HSE gives tetragonal HoSF [P4/nmm, #129] (remark: 4f levels left out) a calculated smallest direct gap of 2.12 eV.

HSE gives tetragonal Na2Be3S4 [P-4m2, #115] a calculated smallest direct gap of 3.66 eV.

HSE gives trigonal Be4TeSe3 [P3m1, #156] a calculated smallest direct gap of 3.36 eV.

r²SCAN gives K8Nb2O9 [P-1] a calculated smallest direct gap of 2.14 eV.

HSE gives cubic LiSrF3 [Pm-3m, #221] a calculated smallest direct gap of 9.55 eV.

HSE predicts that tetragonal RbLiZnO2 [I-4m2, #119] has a calculated smallest direct gap of 4.03 eV.

r2SCAN+D4 gives rhombohedral BSe [R3m, #160] a calculated smallest direct gap of 3.29 eV.

GGA-PBE predicts that zinc-blende CdTe has a calculated smallest direct gap of 0.59 eV. In the lab, it shows a band gap of 1.4 eV (p-type electrode).

HSE predicts that triclinic CsScH2As2O8 [P-1, #2] has a calculated smallest direct gap of 6.12 eV.

HSE predicts that cubic CsPbBr3 [Pm-3m, #221] has a calculated smallest direct gap of 2.14 eV.

HSE predicts that monoclinic Rb2Si3B2O10 [Cc, #9] has a calculated smallest direct gap of 6.77 eV.

HSE predicts that monoclinic InTiSeBr5 [P2, #3] has a calculated smallest direct gap of 1.72 eV.

HSE predicts that cubic CaY2Te4 [Fd-3m, #227] has a calculated smallest direct gap of 2.35 eV.

r²SCAN predicts that double perovskite Sr2InTaO6 has a calculated smallest direct gap of 4.92 eV. In the lab, Sr2InTaO6 (P21/c) shows a band gap of 3.84 eV (powder, diffuse reflectance).

HSE predicts that FeOCl-type ZrNI has a calculated smallest direct gap of 2.15 eV.

HSE predicts that tetragonal LaOBr [P4/nmm, #129] has a calculated smallest direct gap of 5.23 eV. In experiments on LaOBr (P4/nmm), the optical gap is 5.35 eV (powder, diffuse reflectance edge).

HSE predicts that orthorhombic BaZn4O5 [Cmmm, #65] has a calculated smallest direct gap of 3.20 eV.

HSE predicts that CsMgBr3 [P63/mmc] has a calculated smallest direct gap of 5.46 eV.

HSE predicts that orthorhombic Ag3PS4 [Pmn21, #31] has a calculated smallest direct gap of 2.25 eV. Experimentally, it has a band gap of 2.43 eV (powder, diffuse reflectance).

HSE gives Pr4Zn2P2O5 [R-3m] (remark: 4f levels left out) a calculated smallest direct gap of 2.14 eV.

HSE predicts that monoclinic AgAuO2 [C2/m, #12] has a calculated smallest direct gap of 1.42 eV.

HSE gives LiAlSe2 [Pna21] a calculated smallest direct gap of 4.17 eV. When it is measured, the band gap is 3.6 eV (powder, optical band gap).

r2SCAN+U gives monoclinic ZnCr2O7 [C2, #5] a calculated smallest direct gap of 2.63 eV.

HSE gives CuHgCl3 [C2/c] a calculated smallest direct gap of 1.35 eV.

HSE gives orthorhombic CaIn2Te4 [Cccm, #66] a calculated smallest direct gap of 1.82 eV.

HSE predicts that CsAs4O6I [P6/mmm] has a calculated smallest direct gap of 4.10 eV.

HSE predicts that La2BiO4Cl [P4/mmm] has a calculated smallest direct gap of 4.17 eV.

r²SCAN gives Cs2KAlO3 [C2/m] a calculated smallest direct gap of 3.60 eV.

HSE predicts that tetragonal Tl2GaAlTe4 [I-42m, #121] has a calculated smallest direct gap of 0.96 eV.

HSE predicts that trigonal SrTa2O6 [P-31m, #162] has a calculated smallest direct gap of 6.05 eV. When SrTa2O6 (orthorhombic, Pnma) is measured, the band gap is 4.4 eV.

HSE predicts that tetragonal BiMgSbO6 [P42nm, #102] has a calculated smallest direct gap of 1.79 eV.

HSE gives trigonal Zn2OF2 [P-3m1, #164] a calculated smallest direct gap of 4.13 eV.